First-principles data

compound	symmetry	system	experiment	method	remark	result
Hf3TiCr2Si4	Amm2	+2% uniaxial strain along [100]	-	PET-MAD-S 1.6 (machine-learned potential)	-	energy relative to the unstrained cell 2.985 meV/atom; uniaxial stress, positive in tension 3.231 GPa
MnSnGe	I4mm	-	-	rSCAN	-	formation energy 0.17 eV/atom
LaGaSe2	Cm	-	-	optB88-vdW	-	electron effective mass 0.58 m_e
potassium hexahydridosilicate	Fm-3m	-	-	PET-MAD-S 1.6 (machine-learned potential)	-	formation energy -0.22 eV/atom
Zr3VC3N	R3m	-	-	r2SCAN	-	volume 11.8 Å³/atom
Ir2CoAl4	P4/mmm	-	-	MACE-MPA-0 (machine-learned potential)	without LO-TO splitting	highest zone-center phonon 364 cm-1
ordered Sn0.5Si0.5Pb7	R3m	-	-	PET-MAD-S 1.6 (machine-learned potential)	-	lowest optical phonon at the zone centre (negative if imaginary) 10.57 cm⁻¹
9R-barium metasilicate	-	-	-	HSE03	-	calculated smallest direct gap 5.381 eV
Sn2Zr2O	P4/mmm	-	-	SevenNet-0 (machine-learned potential)	without LO-TO splitting	highest zone-center phonon 368 cm-1
AgPd2Zn	Fm-3m	initially in the Fm-3m phase	-	PBEsol	-	formation energy -0.30 eV/atom
silver dicyanamide	Pnma	(100)-plane biaxial strain: +1.2%	unstrained AgC2N3 (Pnma): volume 14.53 Å³/atom (diffraction)	PBEsol	-	volume 15.2 Å³/atom
YPt2Zn3	P6/mmm	-	-	rMS-RPBEl	doubtful: it includes the strain energy of another functional's geometry	formation energy -0.76 eV/atom
InSCl	R3m	-	-	LDA	-	shear modulus (Hill average) 8.74 GPa; Young's modulus (Hill average) 23.92 GPa; elastic constant C11 67.25 GPa; elastic constant C12 22.23 GPa; elastic constant C13 16.01 GPa
ScZrTaO6	P42nm	-	-	MACE-MPA-0 (machine-learned potential)	-	formation energy -3.39 eV/atom
RhCoInAl	F-43m	-	-	r2SCAN	-	Poisson's ratio (Hill average) 0.356; longitudinal speed of sound in a polycrystal 5.386 km/s; transverse speed of sound in a polycrystal 2.546 km/s; elastic Debye temperature 352.7 K
Ba2Zn7Tl	P-4m2	-	-	PET-OMat-S (machine-learned potential)	-	shear modulus (Hill average) 10.65 GPa; Young's modulus (Hill average) 29.05 GPa; elastic constant C11 52.26 GPa; elastic constant C12 20.58 GPa; elastic constant C13 33.58 GPa; elastic constant C33 39.35 GPa
cubic perovskite silver tantalate	-	-	-	BLYP	-	calculated smallest direct gap 2.186 eV
trinickel silicide	Pm-3m	-	-	r²SCAN+SOC	-	density of states within about 0.2 eV of the Fermi level 0.553 states/eV per atom
Sr4SnGeO8	Cmmm	-	-	r2SCAN	-	calculated smallest direct gap 3.461 eV
perovskite potassium zinc fluoride	Pm-3m	under biaxial strain of +2.4% in the (110) plane, other dimensions fixed	-	GW (G0W0 from PBE)	-	calculated band gap 7.31 eV
molybdenum mononitride	P63/mmc	uniaxial [1-100] strain of +0.8%	-	HSE06	-	density of states within about 0.2 eV of the Fermi level 0.278 states/eV per atom; energy relative to the unstrained cell 1.160 meV/atom; uniaxial stress, positive in tension 4.735 GPa
scandium oxyfluoride	Pmmn	-	-	GLLB-SC	-	calculated band gap 7.73 eV
cadmium telluride	P42/mnm	-	CdTe (zincblende, F-43m): band gap 1.56 eV (300 K)	BLYP	-	calculated band gap 0.75 eV
Ti6InSn	Pm-3	-	-	SevenNet-l3i5 (machine-learned potential)	-	lowest optical phonon at the zone centre (negative if imaginary) 65.91 cm⁻¹